When Ag2 Al1 B1 S4 (space group C2) is calculated with hybrid DFT (HSE06), the onset energy of strong light absorption (abs. coeff. 10/μm) is 4.191 eV, the reflectivity at 589 nm is 19.85 %, the 589 nm refractive index is 2.607, the optical constant k at λ = 589 nm is 0.000, the 193 nm refractive index is 2.708 and the optical constant k at λ = 193 nm is 1.814.

When Mg3 S1 Se1 Sn1 Te2 (space group Cm) is calculated with DFT (PBEsol), the onset energy of strong light absorption (abs. coeff. 10/μm) is 1.726 eV, the reflectivity at 589 nm is 40.79 %, the 589 nm refractive index is 3.965, the optical constant k at λ = 589 nm is 1.461, the 193 nm refractive index is 1.544 and the optical constant k at λ = 193 nm is 2.442.

When Ge1 Pd2 Se6 Si1 (space group Cm) is calculated with mTASK, the onset energy of strong light absorption (abs. coeff. 10/μm) is 2.227 eV, the reflectivity at 589 nm is 30.62 %, the 589 nm refractive index is 3.459, the optical constant k at λ = 589 nm is 0.244, the 193 nm refractive index is 2.397 and the optical constant k at λ = 193 nm is 1.332.

When LiTiRhPb (space group F-43m) is calculated with hybrid DFT (HSE06), the onset energy of strong light absorption (abs. coeff. 10/μm) is 1.954 eV, the reflectivity at 589 nm is 57.05 %, the 589 nm refractive index is 6.597, the optical constant k at λ = 589 nm is 1.932, the 193 nm refractive index is 1.511 and the optical constant k at λ = 193 nm is 2.369.

When In2 O6 Si1 Sn1 (space group P31m) is calculated with DFT (PBEsol), the onset energy of strong light absorption (abs. coeff. 10/μm) is 3.101 eV, the reflectivity at 589 nm is 15.16 %, the 589 nm refractive index is 2.245, the optical constant k at λ = 589 nm is 0.234, the 193 nm refractive index is 1.906 and the optical constant k at λ = 193 nm is 0.825.

We ran hybrid DFT (HSE06) on Al6 As5 N1 (space group P31m) and found that its onset energy of strong light absorption (abs. coeff. 10/μm) is 3.409 eV, its reflectivity at 589 nm is 26.43 %, its 589 nm refractive index is 3.116, its optical constant k at λ = 589 nm is 0.025, its 193 nm refractive index is 1.917 and its optical constant k at λ = 193 nm is 2.689.

We ran DFT (PBEsol) on Ag1 Fr1 Li2 S2 (space group C2/m) and found that its onset energy of strong light absorption (abs. coeff. 10/μm) is 3.050 eV, its reflectivity at 589 nm is 14.11 %, its 589 nm refractive index is 2.204, its optical constant k at λ = 589 nm is 0.000, its 193 nm refractive index is 1.419 and its optical constant k at λ = 193 nm is 0.736.

We ran DFT (r2SCAN) on Mo1 O16 W3 Zr2 (space group P1) and found that its onset energy of strong light absorption (abs. coeff. 10/μm) is 3.955 eV, its reflectivity at 589 nm is 16.23 %, its 589 nm refractive index is 2.349, its optical constant k at λ = 589 nm is 0.000, its 193 nm refractive index is 2.104 and its optical constant k at λ = 193 nm is 1.245.

We ran rev-vdW-DF2 on Bi3 O4 S8 Sb5 (space group Imm2) and found that its onset energy of strong light absorption (abs. coeff. 10/μm) is 0.993 eV, its reflectivity at 589 nm is 47.80 %, its 589 nm refractive index is 3.608, its optical constant k at λ = 589 nm is 2.532, its 193 nm refractive index is 1.062 and its optical constant k at λ = 193 nm is 1.874.

When O6 Pb1 Sn1 Ti2 (space group I4mm) is calculated with TASK, the onset energy of strong light absorption (abs. coeff. 10/μm) is 3.371 eV, the reflectivity at 589 nm is 16.15 %, the 589 nm refractive index is 2.344, the optical constant k at λ = 589 nm is 0.000, the 193 nm refractive index is 2.585 and the optical constant k at λ = 193 nm is 1.075.

When strontium zirconium oxide (SrZrO3) (space group Pmc2_1) is calculated with DD-r2SCANH, the onset energy of strong light absorption (abs. coeff. 10/μm) is 6.484 eV, the reflectivity at 589 nm is 11.20 %, the 589 nm refractive index is 2.006, the optical constant k at λ = 589 nm is 0.000, the 193 nm refractive index is 2.655 and the optical constant k at λ = 193 nm is 0.104.

When Ga2B3P5 (space group Cm) is calculated with DFT (PBEsol), the onset energy of strong light absorption (abs. coeff. 10/μm) is 2.885 eV, the reflectivity at 589 nm is 33.81 %, the 589 nm refractive index is 3.777, the optical constant k at λ = 589 nm is 0.081, the 193 nm refractive index is 1.765 and the optical constant k at λ = 193 nm is 3.350.

When Ag2 S1 Si1 Te2 (space group Cmc2_1) is calculated with DFT (PBEsol), the onset energy of strong light absorption (abs. coeff. 10/μm) is 1.359 eV, the reflectivity at 589 nm is 35.11 %, the 589 nm refractive index is 3.529, the optical constant k at λ = 589 nm is 1.115, the 193 nm refractive index is 1.599 and the optical constant k at λ = 193 nm is 1.906.

When Ir3 P8 Rh1 (space group P1) is calculated with DFT (r2SCAN), the onset energy of strong light absorption (abs. coeff. 10/μm) is 1.784 eV, the reflectivity at 589 nm is 43.08 %, the 589 nm refractive index is 4.682, the optical constant k at λ = 589 nm is 0.784, the 193 nm refractive index is 2.068 and the optical constant k at λ = 193 nm is 2.522.

We ran DFT (r2SCAN) on Al1 Cu2 Ga1 S4 (space group Fmm2) and found that its onset energy of strong light absorption (abs. coeff. 10/μm) is 2.929 eV, its reflectivity at 589 nm is 23.37 %, its 589 nm refractive index is 2.866, its optical constant k at λ = 589 nm is 0.125, its 193 nm refractive index is 2.430 and its optical constant k at λ = 193 nm is 1.620.

Experimentally, BAs (F-43m) has a refractive index of 3.29 (at 657 nm, Fabry-Perot interference). We ran QSGW on cubic boron monoarsenide and found that its onset energy of strong light absorption (abs. coeff. 10/μm) is 3.902 eV, its reflectivity at 589 nm is 26.48 %, its 589 nm refractive index is 3.120, its optical constant k at λ = 589 nm is 0.000, its 193 nm refractive index is 4.838 and its optical constant k at λ = 193 nm is 4.250.

When Br4 Cu1 Ga1 (space group C2) is calculated with evGW0@r2SCAN, the onset energy of strong light absorption (abs. coeff. 10/μm) is 4.377 eV, the reflectivity at 589 nm is 10.91 %, the 589 nm refractive index is 1.987, the optical constant k at λ = 589 nm is 0.000, the 193 nm refractive index is 2.844 and the optical constant k at λ = 193 nm is 0.735.

We ran DFT (r2SCAN) on O3 Sn2 Zn1 (space group Pmn2_1) and found that its onset energy of strong light absorption (abs. coeff. 10/μm) is 1.958 eV, its reflectivity at 589 nm is 27.09 %, its 589 nm refractive index is 2.952, its optical constant k at λ = 589 nm is 0.760, its 193 nm refractive index is 1.681 and its optical constant k at λ = 193 nm is 1.039.

We ran hybrid DFT (HSE06) on O1 Se8 Te3 (space group C2) (remark: doubtful) and found that its onset energy of strong light absorption (abs. coeff. 10/μm) is 1.441 eV.

When Cl2 Hf1 S2 (space group C2/m) is calculated with DFT (r2SCAN), the onset energy of strong light absorption (abs. coeff. 10/μm) is 3.759 eV, the reflectivity at 589 nm is 17.45 %, the 589 nm refractive index is 2.435, the optical constant k at λ = 589 nm is 0.014, the 193 nm refractive index is 1.959 and the optical constant k at λ = 193 nm is 1.367.

Experiment gives ZnSe (F-43m) a refractive index of 2.4 (mean value). We ran hybrid DFT (HSE06) on zinc(II) selenide (ZnSe) (space group P4_2/mnm) and found that its onset energy of strong light absorption (abs. coeff. 10/μm) is 4.045 eV, its reflectivity at 589 nm is 17.96 %, its 589 nm refractive index is 2.471, its optical constant k at λ = 589 nm is 0.000, its 193 nm refractive index is 2.502 and its optical constant k at λ = 193 nm is 1.646.

When zirconium tungstate (ZrW2O8) (space group C2/c) is calculated with B3PW91, the onset energy of strong light absorption (abs. coeff. 10/μm) is 5.290 eV, the reflectivity at 589 nm is 13.56 %, the 589 nm refractive index is 2.166, the optical constant k at λ = 589 nm is 0.000, the 193 nm refractive index is 2.913 and the optical constant k at λ = 193 nm is 1.212.

When Fe2Si7GeAs3P5 (space group P1) is calculated with hybrid DFT (HSE06), the onset energy of strong light absorption (abs. coeff. 10/μm) is 2.619 eV, the reflectivity at 589 nm is 38.50 %, the 589 nm refractive index is 4.270, the optical constant k at λ = 589 nm is 0.010, the 193 nm refractive index is 2.167 and the optical constant k at λ = 193 nm is 3.396.

We ran DFT (r2SCAN) on antiperovskite Ca3SnO (space group Pm-3m) and found that its onset energy of strong light absorption (abs. coeff. 10/μm) is 0.438 eV, its reflectivity at 589 nm is 28.18 %, its 589 nm refractive index is 2.978, its optical constant k at λ = 589 nm is 0.871, its 193 nm refractive index is 1.018 and its optical constant k at λ = 193 nm is 1.537.

We ran hybrid DFT (HSE06) on Sb4SiSe8 (space group F-43m) and found that its onset energy of strong light absorption (abs. coeff. 10/μm) is 2.028 eV, its reflectivity at 589 nm is 36.60 %, its 589 nm refractive index is 3.984, its optical constant k at λ = 589 nm is 0.546, its 193 nm refractive index is 1.480 and its optical constant k at λ = 193 nm is 2.315.

When Mg1 Sb1 Se3 (space group R-3) is calculated with r2SCAN+D3(BJ), the onset energy of strong light absorption (abs. coeff. 10/μm) is 1.707 eV, the reflectivity at 589 nm is 36.38 %, the 589 nm refractive index is 3.555, the optical constant k at λ = 589 nm is 1.267, the 193 nm refractive index is 1.992 and the optical constant k at λ = 193 nm is 1.983.

When Ir2As2TeSe (space group P21) is calculated with hybrid DFT (HSE06), the onset energy of strong light absorption (abs. coeff. 10/μm) is 2.587 eV, the reflectivity at 589 nm is 38.21 %, the 589 nm refractive index is 4.237, the optical constant k at λ = 589 nm is 0.017, the 193 nm refractive index is 2.130 and the optical constant k at λ = 193 nm is 2.639.

We ran hybrid DFT (HSE06) on Ge1 Os1 (space group P2_13) and found that its onset energy of strong light absorption (abs. coeff. 10/μm) is 1.778 eV, its reflectivity at 589 nm is 44.09 %, its 589 nm refractive index is 4.846, its optical constant k at λ = 589 nm is 0.704, its 193 nm refractive index is 3.409 and its optical constant k at λ = 193 nm is 2.037.

When Bi2 O1 S2 (space group P4/nmm) is calculated with EV93, the onset energy of strong light absorption (abs. coeff. 10/μm) is 1.644 eV, the reflectivity at 589 nm is 43.37 %, the 589 nm refractive index is 4.192, the optical constant k at λ = 589 nm is 1.629, the 193 nm refractive index is 1.176 and the optical constant k at λ = 193 nm is 2.146.

We ran mBJ on Ge2 Pb1 Si5 (space group Fmm2) and found that its onset energy of strong light absorption (abs. coeff. 10/μm) is 2.133 eV, its reflectivity at 589 nm is 43.12 %, its 589 nm refractive index is 4.792, its optical constant k at λ = 589 nm is 0.393, its 193 nm refractive index is 1.034 and its optical constant k at λ = 193 nm is 2.582.

We ran DFT (r2SCAN) on Cd2 O4 Ti1 (space group P4_322) and found that its onset energy of strong light absorption (abs. coeff. 10/μm) is 3.269 eV, its reflectivity at 589 nm is 16.91 %, its 589 nm refractive index is 2.397, its optical constant k at λ = 589 nm is 0.000, its 193 nm refractive index is 2.001 and its optical constant k at λ = 193 nm is 0.939.

We ran DFT (LDA) on S5 Sn1 Sr4 (space group I4/m) and found that its onset energy of strong light absorption (abs. coeff. 10/μm) is 1.646 eV, its 193 nm refractive index is 1.929 and its optical constant k at λ = 193 nm is 1.480.